Formula & Symmetry & Case & Theory & Remark & Result & measured \\
\hline
Nb$_3$CoAl$_3$Si$_2$ & No. 189 & - & r2SCAN & - & cell parameter a 6.557 Å; lattice constant c 3.530 Å; mass density 5.997 g/cm³; ⟨d$_{NN}$⟩ 2.509 Å & - \\
α-Si3N4 & P31c & +6.75% shear strain between [0001] and [11-20] & HSE06 & - & computed bandgap energy 5.91 eV & unstrained Si3N4 (P31c): optical gap = 5.6 eV (powder, diffuse reflectance edge) \\
Ti$_2$VNi & No. 123 & - & r2SCAN & without LO-TO splitting & highest phonon wavenumber at q = 0 (without LO–TO splitting) 294 cm-1 & - \\
ScPt$_2$Zn$_3$ & No. 191 & - & HSE06 & - & volume 16.3 Å^3/atom & - \\
CaHgSe2 & R-3m & - & PBEsol & - & m$_h$* (harmonic average over directions) 0.357 m₀ & - \\
Ti$_3$Ir$_2$ZnGa$_2$Al & No. 38 & - & SevenNet-0 (machine-learned potential) & - & compression modulus 127 GPa & - \\
Be$_2$CdZn$_2$S$_5$ & No. 160 & - & HSE06 & - & computed direct gap E$_g$,dir 3.222 eV & - \\
Ta2Mo2S7Se & P3m1 & - & r2SCAN & doubtful: it includes the strain energy of another functional's geometry & enthalpy of formation -0.90 eV atom⁻¹ & - \\
HgMg$_2$SSe$_2$ & No. 156 & - & r2SCAN & - & computed direct gap E$_g$,dir 1.042 eV & - \\
InGa$_2$P$_3$ & No. 119 & (001) in-plane biaxial strain of -1.2% & PET-OMat-S (machine-learned potential) & without LO-TO splitting & highest phonon wavenumber at q = 0 (without LO–TO splitting) 353 cm-1 & - \\
CuBiZrS4 & Imma & - & PBEsol & - & lowest ω$_{opt}$(Γ) (< 0 if imaginary) 38.82 cm-1 & - \\
InGa$_2$P$_2$As & No. 119 & 1.5 GPa & PBEsol & without LO-TO splitting & highest phonon wavenumber at q = 0 (without LO–TO splitting) 355 cm-1 & - \\